{"formula": "Al2 Ga5 In1 P8", "sg": "No. 8", "xc": "PBEsol", "cell volume per atom [A^3/atom]": 20.8}
{"formula": "Ni3Cu3Sn2", "sg": "Amm2", "case": "+1.2% biaxial strain in the (001) plane", "xc": "MACE-MPA-0 (machine-learned potential)", "cell volume per atom [A^3/atom]": 13.8}
{"formula": "CsCl-type YMg", "experiment": "volume = 27.37 Å³/atom (diffraction)", "xc": "PBE", "cell volume per atom [A^3/atom]": 27.5}
{"formula": "SnWO5", "sg": "I4mm", "xc": "r2SCAN", "cell volume per atom [A^3/atom]": 18.5}